Computed values

crystal; symmetry; system; method; remark; result; expt.
Al2LiRh; Fm-3m; -; CHGNet 0.3.0 (machine-learned potential); -; average volume per atom 13.7 Å³/atom; volume = 13.35 Å³/atom (diffraction)
Ag4Au3In5; Cm; biaxial ε∥ = -2.25%, (010) plane; DFT-PBEsol; -; "DOS near EF (about ±0.4 eV) 0.281 states/eV per atom; mean in-plane stress (negative in compression) -3.561 GPa"; -
GaS8V4; F-43m; -1.2% strain applied along the [001] axis; DFT (LDA); doubtful: the average over energy may be far from the value at the Fermi level itself, and can even change the other way; "DOS near EF (about ±0.4 eV) 0.525 states/eV per atom; degree of spin polarisation around EF -9.81 %"; -
Co3Pd2Ni2; R3m; -0.8% biaxial strain in the (0001) plane; PET-OMat-S (machine-learned potential); -; "E_strained − E_unstrained 1.955 meV atom⁻¹; mean in-plane stress (negative in compression) -3.238 GPa"; -
NbPt2Se6; P-3m1; [1-100]–[0001] shear strain: +1.8%; rev-vdW-DF2; -; "DOS near EF (about ±0.2 eV) 0.373 states/eV per atom; E_strained − E_unstrained 0.470 meV atom⁻¹; stress in shear 0.385 GPa"; -
PtS2Se2Sn; Pm; -; PBE+D3(BJ); doubtful; static εr 22.4; -
CaIPSr; Pmm2; -; PBE+D3(BJ); -; min. optical phonon freq. at Γ (imag. as negative) 20.32 cm⁻¹; -
half-Heusler GePtTi; F-43m; -; PET-OMat-S+D3(BJ) (machine-learned potential); -; formation energy per atom -0.85 eV per atom; -
Ag3Co2Cu11; P3m1; -1.6% strain applied along the [0001] axis; DFT (LDA); -; calculated band gap Eg 0.00 eV; -
ErFe2As2; P4/nmm; -; DFT-PBE; -; "cell length a 4.077 Å; c 9.370 Å"; -
η2-AlCu; -; -; TPSS; -; DOS near EF (about ±0.2 eV) 0.205 states/eV per atom; -
GaGe2SbTe5; P3m1; biaxial ε∥ = +1.5%, (0001) plane; rev-vdW-DF2; doubtful; DOS near EF (about ±0.2 eV) 0.265 states/eV per atom; -
lead selenide; Cmcm; -; DFT-PBEsol; -; calculated band gap Eg 0.64 eV; PbSe (halite, Fm-3m): band gap = 0.26 eV (298 K)
copper chromium disulfide; R-3m; -; DFT-PBEsol; doubtful; effective mass of electrons 0.79 m_0; -
Li2CdTa2O7; I4/mmm; -; DFT-PBEsol; -; average volume per atom 11.6 Å³/atom; -
cubic zinc sulfide; -; -; DFT-PBE; -; ΔE (vs. R3m phase) -1.26 meV atom⁻¹; -
barium hafnium sulfide; P3m1; -; DFT-PBEsol; -; "C13 47.73 GPa; C33 79.09 GPa; C44 37.97 GPa"; -
Fe2PdTi; P4mm; -; EAM (force field); doubtful: it relaxed to a cell whose proportions differ from the given one's by over 8%; "Voigt–Reuss–Hill shear modulus 40.67 GPa; VRH Young's modulus 111.5 GPa; C11 192.8 GPa; C12 136.4 GPa; C13 141.8 GPa; C33 136.9 GPa"; -
InGaSeTe; -; sheet; DFT-HSE06; doubtful; valence band maximum below the vacuum level 5.48 eV; -
Al3O6Sc; Pm; -; MACE-MPA-0 (machine-learned potential); -; min. optical phonon freq. at Γ (imag. as negative) 114.6 cm⁻¹; -
hexagonal rubidium arsenide; -; -; DFT-r2SCAN; -; average volume per atom 43.0 Å³/atom; -
LaGe2SbTe5; P3m1; -; HSEsol; -; calculated band gap Eg 0.87 eV; -
Cl6CsKSn; F-43m; -0.8% strain applied along the [001] axis; rev-vdW-DF2; -; average volume per atom 29.6 Å³/atom; -
AlAs2Ga2Sb; P3m1; -; DFT-PBE; -; bulk modulus B 54 GPa; -
ordered PbZr0.5Ti0.5O3; P4/mmm; -; LDA+U; doubtful; effective mass of electrons 0.89 m_0; -
ordered Ta0.5Nb0.5As0.5P0.5; Imm2; biaxial ε∥ = -1.6%, (100) plane; DFT-PBEsol; doubtful: the k-mesh, or the interpolation on it, may be too coarse; DOS near EF (about ±0.2 eV) 0.142 states/eV per atom; -
Sn3MgO4; -; sheet; DFT-PBEsol; doubtful; valence band maximum below the vacuum level 4.73 eV; -
Cd4Se3Te3Zn2; Cm; -3.6% strain applied along the [010] axis; PBE+D3; -; harmonic mean of the directional hole effective masses 0.130 m_0; -
ordered Cd0.4Zn0.6S0.8Se0.2; R3m; biaxial ε∥ = -3.6%, (0001) plane; HSEsol; -; calculated band gap Eg 1.43 eV; -
HfZr2Ti3N6; Cm; +3% biaxial strain in the (001) plane; WC; -; DOS near EF (about ±0.4 eV) 0.407 states/eV per atom; -
Ba3LaPb2; Immm; -; DFT-r2SCAN; -; formation energy per atom -0.61 eV per atom; -
Sr2MnReO6; Fm-3m; -; PBE+U; -; cell length a 8.108 Å; -